crystal  symmetry  system  functional  average volume per atom [Å3/atom]  experiment
Al2NP  R3m, No. 160  +1.2% biaxial strain in the (0001) plane  PET-OMat-S+D3(BJ) (machine-learned potential)  15.0  -
alpha-Bi  -  -  PBEsol  34.4  volume 35.39 Å³/atom (diffraction)
CoFeMnPt  Pmmm, No. 47  +1% biaxial strain in the (100) plane  PBEsol  12.1  -
AlO3Sc  R3c, No. 161  +3% biaxial strain in the (0001) plane  PBEsol  10.1  unstrained AlO3Sc (Pnma): volume 9.30 Å³/atom (diffraction)
Ce2SnPbO6  R3  -  PBEsol  16.3  -
Al4As3Sb  Pmm2, No. 25  -0.8% biaxial strain in the (100) plane  PBEsol  24.1  -
MgN2Sn  R3m, No. 160  +1% biaxial strain in the (11-20) plane  PBEsol  14.3  -
AgAl3  P4/mmm, No. 123  -  PET-OMat-S (machine-learned potential)  16.7  -
wurtzite AlAs  P63mc  -3% biaxial strain in the (10-10) plane  GFN1-xTB (tight binding)  21.0  unstrained AlAs (F-43m): volume 22.67 Å³/atom (diffraction)
TaSbSe5  I4mm  -  PET-OMat-S (machine-learned potential)  47.0  -
RuNi2Si6  I4/mmm  -  r2SCAN+rVV10  13.5  -
PdHg2Zn  Pmm2  +3% biaxial strain in the (001) plane  optB88-vdW  19.3  -
GeP2Pb  P3m1, No. 156  -3.6% biaxial strain in the (0001) plane  r2SCAN+D3(BJ)  25.5  -
Ag11CuSn4  Fmm2, No. 42  -  PET-OMAD-S (machine-learned potential)  17.8  -
cubic BaZrO3  Pm-3m  +2% uniaxial strain along [111]  RPBE  15.7  unstrained BaZrO3 (Pm-3m): volume 14.73 Å³/atom (diffraction)
AsClNNa  R3m, No. 160  -  PBEsol  15.8  -
Al4C5Hf2  R-3m, No. 166  -  PBEsol  11.7  -
N2OSiTi  Cc, No. 9  +0.5% uniaxial strain along [001]  SevenNet-0 (machine-learned potential)  14.5  -
CoNi2Si6  P-3m1, No. 164  +0.75% biaxial strain in the (0001) plane  PET-MAD-S 1.6 (machine-learned potential)  12.8  -
Mn2Fe5Co  Amm2  -  MEAM (force field)  11.8  -
B20 MnSi  P213, No. 198  -1.5% biaxial strain in the (001) plane  PBE  11.4  unstrained MnSi (P213): volume 11.82 Å³/atom (diffraction)
Al3As5Ga3N  Pm, No. 6  -1.2% uniaxial strain along [001]  PET-MAD-S 1.6 (machine-learned potential)  20.2  -
Be3CdSSe3  R3m, No. 160  -  PBE  19.4  -
HfZr2Ti2N5  C2/m  -1% biaxial strain in the (001) plane  PBE  11.0  -
Ba3N2O12Si6  P-3, No. 147  -  PET-MAD-S 1.6 (machine-learned potential)  13.8  -
Ca2O6SiTi  P4/mmm, No. 123  P4/mmm order with 67% unlike pairs  rigid-ion Morse (force field)  10.5  Ca2O6SiTi (Fm-3m): volume 10.17 Å³/atom (diffraction)
MoS4W  P-6m2, No. 187  -  LDA  17.0  -
As3CsHgO6  R3, No. 146  -  PBEsol  20.0  -
MoN  P63mc  at 10 GPa, started as wurtzite  PBE  11.5  -
O6PbSrTi2  I-42m, No. 121  -  MACE-MPA-0 (machine-learned potential)  12.4  -
In2GaP3  Imm2  -0.8% uniaxial strain along [010]  PBEsol+D3  23.2  -
GaN  -  +1.6% biaxial strain in the (10-10) plane  PET-OMAD-S+D3(BJ) (machine-learned potential)  11.4  unstrained GaN (P63mc): volume 11.52 Å³/atom (diffraction)